DFT results

CdZnS2 (P-4m2) | PBEsol | volume 22 Å³ per atom
AgAuCu2Sn2 (I4mm), SL with (m, n) = (1, 1) | PBEsol | volume 18 Å³ per atom
Ba3PBi (P63/mmc) | PBE | volume 43 Å³ per atom
titanium(IV) oxide (anatase) | PET-OMat-S (machine-learned potential) | volume 12 Å³ per atom [observed: volume 11.35 Å³/atom (298 K, diffraction)]
TaNbCS (Imm2) | AM05 | volume 13 Å³ per atom
TiZrSi (Cmcm) | PET-OMAD-S (machine-learned potential) | volume 17 Å³ per atom
WSeS (R3m), 4 + 4 superlattice | PBE+D3(BJ) | volume 19 Å³ per atom
Mn3Fe3Sn2 (P-6m2) | MACE-MPA-0 (machine-learned potential) | volume 14 Å³ per atom
Hf3CN (R-3) | PBE | volume 14 Å³ per atom
MnCo3 (Pmm2) | PBE (remark: doubtful) | volume 11 Å³ per atom
YBiO2Cl2 (P4mm), SL with (m, n) = (1, 1) | SevenNet-0 (machine-learned potential) | volume 18 Å³ per atom
K2BrI (C2/m) | LDA | volume 36 Å³ per atom
Gd2LaYO6 (P3m1), SL with (m, n) = (2, 2) | PBEsol | volume 14 Å³ per atom
WMoSe2Te2 (P3m1) | LDA | volume 22 Å³ per atom
lead bromide chloride (P-421m), SL with (m, n) = (2, 2) | PET-OMAD-S (machine-learned potential) | volume 35 Å³ per atom
HgZnSeS (R3m), 4 + 4 superlattice | MACE-MPA-0 (machine-learned potential) | volume 25 Å³ per atom
RuPtNi2Si2Ge2 (P1), SL with (m, n) = (2, 2) | revPBE | volume 15 Å³ per atom
Ir2Ni2GeSi3 (Pm) | PBEsol | volume 13 Å³ per atom
tin antimonide (P6/mmm), SL with (m, n) = (1, 1) | r2SCAN | volume 28 Å³ per atom [observed: SnSb (Fm-3m): volume 28.79 Å³/atom (diffraction)]
NaAgO (P4/nmm), SL with (m, n) = (1, 1) | PBEsol | volume 14 Å³ per atom [observed: NaAgO (I-4m2): volume 17.37 Å³/atom (diffraction)]
Ti2Ga (P63/mmc) | PBEsol | volume 16 Å³ per atom [observed: volume 16.15 Å³/atom (diffraction)]
cubic perovskite caesium tin bromide | PBE | volume 41 Å³ per atom
Y4AlInN6 (Pmmn), SL with (m, n) = (2, 2) | PBE | volume 14 Å³ per atom
CrNi3 (Pmmn) | MACE-MPA-0 (machine-learned potential) (remark: not the ground state) | volume 11 Å³ per atom